We ran EAM (force field) on Fe<sub>3</sub>Pt<sub>2</sub>Ni<sub>5</sub> intermetallic (space group P3m1) and found that its minimum optical phonon frequency ω<sub>min</sub> at the Γ point (imaginary modes negative) is 26.65 cm⁻¹.

When Sc8Si2N2Se3S (space group C2/m) is calculated with PET-OMAD-S (machine-learned potential), the minimum optical phonon frequency ω<sub>min</sub> at the Γ point (imaginary modes negative) is 76.14 cm⁻¹.

We ran PET-OMAD-S (machine-learned potential) on Ta<sub>15</sub>Ru intermetallic (space group Pm-3m) and found that its minimum optical phonon frequency ω<sub>min</sub> at the Γ point (imaginary modes negative) is 78.61 cm⁻¹.

We ran DFT-PBEsol on Ni5SnP (space group P4/mmm) and found that its minimum optical phonon frequency ω<sub>min</sub> at the Γ point (imaginary modes negative) is 134.8 cm⁻¹.

When HfSn<sub>2</sub>S<sub>2</sub>Se<sub>4</sub> (space group P3m1) is calculated with rev-vdW-DF2, the minimum optical phonon frequency ω<sub>min</sub> at the Γ point (imaginary modes negative) is 19.72 cm⁻¹.

When rubidium lithium selenide (RbLiSe) (space group P4/nmm) (-2.4% uniaxial deformation along [100]) is calculated with PET-OMat-S+D3(BJ) (machine-learned potential), the minimum optical phonon frequency ω<sub>min</sub> at the Γ point (imaginary modes negative) is 71.24 cm⁻¹.

When Ga<sub>2</sub>BP<sub>2</sub>As (space group I-4m2) is calculated with PET-OMat-S (machine-learned potential), the minimum optical phonon frequency ω<sub>min</sub> at the Γ point (imaginary modes negative) is 78.76 cm⁻¹.

When SiSe<sub>3</sub> (space group P2<sub>1</sub>/m) is calculated with DFT (LDA), the minimum optical phonon frequency ω<sub>min</sub> at the Γ point (imaginary modes negative) is 49.75 cm⁻¹.

When ordered Hf<sub>0.5</sub>Zr<sub>0.5</sub>Co<sub>2</sub> (space group F-43m) is calculated with DFT-PBEsol, the minimum optical phonon frequency ω<sub>min</sub> at the Γ point (imaginary modes negative) is 109.7 cm⁻¹.

When thallium hexachlorostannate (space group Fm-3m) ((001)-plane biaxial strain: -0.75%) is calculated with DFT-PBEsol, the minimum optical phonon frequency ω<sub>min</sub> at the Γ point (imaginary modes negative) is -28.20 cm⁻¹, the orientationally averaged electronic relative permittivity ε<sub>r</sub>,∞ is 4.088 and the polarization-averaged long-wavelength refractive index is 2.022. Experiment gives unstrained Tl2SnCl6 (Fm-3m) a refractive index of 1.886 (powder, at 589 nm, grain immersion in white light).

When nickel gallium germanide (Ni<sub>8</sub>GaGe<sub>2</sub>) (space group Immm) is calculated with PET-OMat-S (machine-learned potential), the minimum optical phonon frequency ω<sub>min</sub> at the Γ point (imaginary modes negative) is 87.07 cm⁻¹.

When PtPd<sub>2</sub>Ni<sub>6</sub> intermetallic (space group C2/m) is calculated with EAM (force field), the minimum optical phonon frequency ω<sub>min</sub> at the Γ point (imaginary modes negative) is 75.53 cm⁻¹.